Computed values

When cubic MgSn<sub>3</sub>C [Pm-3m, #221] is calculated with DFT (r2SCAN), the volume is 21.9 Å³ per atom. We ran PET-MAD-S 1.6 (machine-learned potential) on orthorhombic Ag<sub>7</sub>Cu [Cmmm, #65] and found that its volume is 16.7 Å³ per atom. When tetragonal CaAl<sub>2</sub>S<sub>4</sub> [I422, #97] (-0.8% uniaxial strain along [100]) is calculated with evGW0@r²SCAN, the theoretical band gap is 5.34 eV. When CaAl2S4 (Fddd) is measured, the optical gap is 4.83 eV (at 13 K, by optical absorption, on a single crystal). When CoPS [Pmn21] is calculated with mBEEF, the onset of strong absorption (10 per μm) is 1.826 eV, the reflectance at 589 nm is 43.45 %, the refractive index at 589 nm is 4.619, the extinction coefficient at 589 nm is 1.047, the refractive index at 193 nm is 2.111 and the extinction coefficient at 193 nm is 2.268. We ran GLLB-SC on BeP2 [P21/c] (+1% biaxial strain in the (010) plane, other dimensions held) (remark: doubtful) and found that its mean electron mass is 0.50 electron masses. We ran DFT (r2SCAN) on MgCd2Hg2S5 [R3m] and found that its lattice constant a is 4.147 Å, its lattice constant c is 50.64 Å, its density is 5.355 g/cm³, its mean distance to the nearest neighbour is 2.522 Å, its shortest distance from Mg to its first shell of neighbours is 2.445 Å and its longest distance from Mg to its first shell of neighbours is 2.488 Å. We ran DFT (PBEsol) on monoclinic BaCaAl<sub>2</sub>O<sub>5</sub> [Cm, #8] (on the lattice of SrCaAl2O5) and found that its mean distance to the nearest neighbour is 1.938 Å and its mean distance from the Ba site to its 8 nearest neighbours is 2.652 Å. When PdS2Br6 [P-1] is calculated with rev-vdW-DF2, the volume is 28.3 Å³ per atom.